Calculated properties

crystal, space group, case, theory, result, measured
PbSiGe₂, No. 115, in the unit cell of SnSiGe₂, DFT-PBEsol, polycrystalline shear modulus in the Voigt-Reuss-Hill approximation 28.07 GPa; E_Hill 74.22 GPa; elastic constant C11 111.9 GPa; elastic constant C12 42.74 GPa; elastic constant C13 55.41 GPa; elastic constant C33 94.21 GPa, -
NiFe, No. 99, (001)-plane biaxial strain: -1%, DFT-PBE, DOS within ~0.2 eV of E_F 0.745 states/eV per atom; spin polarization around the Fermi energy -42.31 %; highest spin moment of any atom 2.629 μ_B; energy difference ΔE with respect to the unstrained lattice 1.913 meV/atom; direction-averaged in-plane stress σ_ip (positive for tension) -2.481 GPa, "unstrained Fe0.5Ni0.5 (alloy, Fm-3m): ordered moment 2.6 μB (for Fe, neutron diffraction and magnetometry)"
cubic perovskite PbTiO₃, -, -, DFT-PBE, ν_H 0.277; polycrystalline P-wave velocity 6.051 km/s; shear sound speed (polycrystalline) 3.360 km/s; Θ_D (elastic) 479.9 K, "PbTiO3 (tetragonal perovskite, P4mm): Poisson's ratio 0.2; PbTiO3 (P4mm): Debye temperature 337 K (polycrystal, calorimetric, specific heat)"
Rh₂Bi, No. 225, -, DFT-r2SCAN, crystal density 11.76 g/cc; average distance from each atom to its closest neighbor 2.669 Å; lattice parameter a 6.165 Å; average of the 8 shortest interatomic distances from the Bi site 2.669 Å, -